Computed values

compound & space group & system & method & remark & result & measured \\
\hline
Hf$_{2}$TiZr$_{6}$Ag$_{3}$ & Cmmm & -1.5% biaxial strain in the (001) plane & GGA-PBEsol & - & density of electronic states g(E) within roughly 0.4 eV on either side of the Fermi level 0.857 states/eV per atom; strain-induced change in total energy 3.255 meV per atom; average in-plane stress (σ$_{xx}$ + σ$_{yy}$)/2 (tensile > 0) -1.839 GPa & - \\
LuAsTe & P4/nmm & - & r²SCAN & without LO-TO splitting & top zone-centre optical mode 161 cm^-1 & - \\
CaHAs & Pnma & - & PET-MAD-S 1.6 (machine-learned potential) & - & arithmetic mean of the Voigt and Reuss shear moduli 27.79 GPa; VRH-averaged elastic modulus E 69.06 GPa; ν$_{H}$ 0.242; isotropic aggregate V$_{P}$ 4.917 km s⁻¹; shear sound speed (polycrystalline) 2.867 km s⁻¹; Θ$_{D}$ (elastic) 354.9 K & - \\
Zr2N2S & I4/mmm & - & GGA-PBEsol & - & mean atomic volume 20.2 Å³/atom & Zr2N2S (P-3m1): volume = 14.43 Å³/atom (diffraction) \\
ilmenite zinc metastannate & - & +2.4% uniaxial strain along [0001] & r2SCAN+rVV10 & - & mean atomic volume 11.4 Å³/atom & - \\
RbCdIrIBr$_{3}$Cl$_{2}$ & P1 & - & r²SCAN & - & harmonic mean of the directional hole effective masses 2.167 m_e; largest normal-mode wavenumber at the simulation cell's Brillouin-zone center 307.7 cm^-1; mixing energy relative to RbCdIrBr$_{4}$Cl$_{2}$ and RbCdIrI$_{4}$Cl$_{2}$ in the C2 structure -3.566 meV per atom & - \\
ordered Mg$_{0.75}$Zn$_{0.25}$O & Pmmm & +1.2% biaxial strain in the (001) plane & rigid-ion Morse (force field) & - & mean atomic volume 9.6 Å³/atom & - \\
rhombohedral BaTiO3 & R3m & +1% biaxial strain in the (10-10) plane & vdW-DF-C09 & - & mean atomic volume 12.9 Å³/atom & unstrained BaTiO3 (R3m): volume = 12.83 Å³/atom (diffraction) \\
Sr$_{2}$RuAlO$_{6}$ & Fm$\bar{3}$m & +1.5% biaxial strain in the (001) plane & DFT-LDA & not the ground state & density of electronic states g(E) within roughly 0.2 eV on either side of the Fermi level 0.485 states/eV per atom; DOS spin polarization near E$_{F}$ -1.84 %; largest local spin magnetic moment μ$_{spin}$ 1.098 μ_B & - \\
AgLaSn & P6$_{3}$/mmc & - & GGA-PBEsol & - & ρλ along the c-axis 63.27 10⁻¹⁶ Ω m² & - \\
Zn$_{7}$S$_{5}$SeTe & R3m & - & MACE-MPA-0 (machine-learned potential) & - & formation energy per atom -0.43 eV atom⁻¹ & - \\
Mg$_{2}$LuAg & F$\bar{4}$3m & - & SevenNet-l3i5 (machine-learned potential) & without LO-TO splitting & top zone-centre optical mode 210 cm^-1 & - \\
TiV$_{4}$W & F$\bar{4}$3m & +2% biaxial strain in the (001) plane & SevenNet-l3i5 (machine-learned potential) & without LO-TO splitting & top zone-centre optical mode 267 cm^-1 & - \\
C49 hafnium digermanide & - & -1.5% biaxial strain in the (010) plane & MACE-MPA-0 (machine-learned potential) & - & mean atomic volume 17.5 Å³/atom & unstrained HfGe2 (Cmcm): volume = 18.03 Å³/atom (diffraction) \\
Ta$_{2}$CO & P3m1 & - & MACE-MPA-0 (machine-learned potential) & - & bulk modulus B 202 GPa & - \\
zinc-blende GaSb & F-43m & - & r²SCAN & - & mean atomic volume 28.8 Å³/atom & - \\